SCAN+rVV10 run on cubic IrAgZnGa [F4̄3m] finished: cell volume per atom = 14.3 Å³/atom
PET-OMat-S (machine-learned potential) run on CaF2-type NiSi₂ finished: K_0 = 141 GPa
r2SCAN meta-GGA run on tetragonal Sc₂CoGa [P4/mmm] finished: a-axis lattice constant = 3.248 Å, cell parameter along the c axis = 6.571 Å, density ρ = 5.235 g/cc, average nearest-neighbor distance = 2.789 Å
DFT (PBEsol) run on Fe12Si5 [R32] finished: D(E) averaged from about 0.4 eV below to about 0.4 eV above E_F = 0.982 states/eV per atom, spin polarisation in the vicinity of the Fermi level = -30.83 %, maximum local spin moment = 2.267 Bohr magnetons
TASK run on cubic Ba₂TlSbO₆ [Fm3̄m] finished: computed bandgap = 0.77 eV
r2SCAN meta-GGA run on cubic BaTiO3 [Pm-3m], -2.4% biaxial strain in the (001) plane finished: cell volume per atom = 12.4 Å³/atom; vs observed: unstrained BaTiO3 (Pm-3m): volume 12.87 Å³/atom (diffraction)
HSE06 hybrid DFT run on RbCl2 [I4/mmm] finished: cell volume per atom = 38.7 Å³/atom
SevenNet-0 (machine-learned potential) run on AgGaSe2 [P42/m] finished: cell volume per atom = 35.2 Å³/atom; vs observed: AgGaSe2 (I-42d): volume 24.26 Å³/atom (diffraction)
r2SCAN meta-GGA run on monoclinic Sr₅N₂Se₂ [C2/m], (001) biaxial strain, ε = +3% finished: directional harmonic mean hole mass ⟨1/m_h*⟩⁻¹ = 1.658 m_0, strain-induced change in total energy = 14.51 meV atom⁻¹, average in-plane stress (tensile positive) = 2.895 GPa
r2SCAN meta-GGA run on triclinic C₁₄H₁₄NiO₁₆ [P1̄] finished: conduction-band effective mass = 2.46 m_0
DFT-LDA run on trigonal Ge₅SnS₅Se [P3m1] finished: cell volume per atom = 20.0 Å³/atom
PBE0-1/3 run on triclinic C₂H₆N₁₀S₂ [P1̄] finished: computed minimum vertical band gap = 4.801 eV
GFN1-xTB (tight binding) run on cubic CuAg₇ [Fm3̄m], (100) biaxial strain, ε = +1% finished: cell volume per atom = 18.5 Å³/atom
HSE06 hybrid DFT run on Ba2TiGeO6 [P4/mmm], on the lattice of Ba2ZrGeO6 finished: computed minimum vertical band gap = 3.366 eV, median optical excitation energy = 9.130 eV
TASK run on tetragonal Zn₄O₃S [I4̄2m] finished: conduction-band effective mass = 0.23 m_0
DFT (PBEsol) run on Sr2BO3Br [P321] finished: enthalpy of formation = -2.67 eV per atom
r2SCAN+D3(BJ) run on rhombohedral NbS₂ [R3̄m], uniaxially strained by -3% along [112̄0] finished: D(E) averaged from about 0.2 eV below to about 0.2 eV above E_F = 0.553 states/eV per atom, mean Fermi speed = 4.744 10⁵ m/s, strain-induced change in total energy = 8.238 meV atom⁻¹, uniaxial normal stress (compression negative) = -4.695 GPa
r2SCAN-L run on Ta3Pt3Cu4 [P3m1] (remark: doubtful: it includes the strain energy of another functional's geometry) finished: enthalpy of formation = 0.01 eV per atom
r2SCAN meta-GGA run on tetragonal Cd₂Sn₂STe₃ [P4/mmm], lattice parameters set to Pb₂Sn₂STe₃ values finished: computed bandgap = 0.00 eV
r2SCAN meta-GGA run on orthorhombic Pb₂HgSSe₂ [Cmc2₁] finished: computed minimum vertical band gap = 1.530 eV
optB88-vdW run on orthorhombic Ta₅Nb₄ [Fmmm] finished: D(E) averaged from about 0.2 eV below to about 0.2 eV above E_F = 1.427 states/eV per atom
r2SCAN meta-GGA run on hexagonal BaRh₃Ni₂ [P6/mmm] finished: enthalpy of formation = 0.00 eV per atom
DFT (PBEsol) run on rhombohedral RbSmO₂ [R3̄m], uniaxially strained by -0.75% along [0001] finished: a-axis lattice constant = 3.562 Å, cell parameter along the c axis = 19.13 Å, density ρ = 6.347 g/cc, average nearest-neighbor distance = 2.489 Å, minimum distance from Sm to its nearest neighbors = 2.350 Å, distance from Sm to its farthest first-shell neighbor = 2.350 Å; vs observed: unstrained RbSmO2 (R-3m): a = 3.595, c = 19.55 Å (diffraction)
r2SCAN meta-GGA run on orthorhombic MgReS₄ [Cmmm] finished: D(E) averaged from about 0.2 eV below to about 0.2 eV above E_F = 0.351 states/eV per atom, spin polarisation in the vicinity of the Fermi level = 36.15 %, maximum local spin moment = 0.960 Bohr magnetons
r2SCAN+D3(BJ) run on Be2AlGaSi2As6 [P1] finished: computed minimum vertical band gap = 1.633 eV
MACE-MPA-0 (machine-learned potential) run on Ti2W5 [C2/m] (remark: without LO-TO splitting) finished: highest optical phonon frequency at Γ = 281 cm-1
HSE06 hybrid DFT run on orthorhombic Hf₂Zr₂CrN₅ [Immm], non-spin-polarized finished: computed bandgap = 0.00 eV
r2SCAN+rVV10 run on monoclinic SiC₂O₄ [C2/c] finished: cell volume per atom = 12.6 Å³/atom
r2SCAN+rVV10 run on In2TeSe [P3m1] finished: cell volume per atom = 32.6 Å³/atom
DFT (PBEsol) run on tetragonal Nb₈Ta [I4/mmm], lattice parameters set to V₈Ta values finished: D(E) averaged from about 0.2 eV below to about 0.2 eV above E_F = 1.039 states/eV per atom
r2SCAN+D3(BJ) run on C4H8N10O8 [P-1], +1.6% biaxial strain in the (010) plane, other dimensions held finished: average nearest-neighbor distance = 1.198 Å, minimum distance from C to its nearest neighbors = 1.313 Å, distance from C to its farthest first-shell neighbor = 1.446 Å
r2SCAN+D3(BJ)-ATM run on triclinic C₅H₁₀N₁₀O₂ [P1̄], external pressure of 0.5 GPa finished: computed minimum vertical band gap = 3.561 eV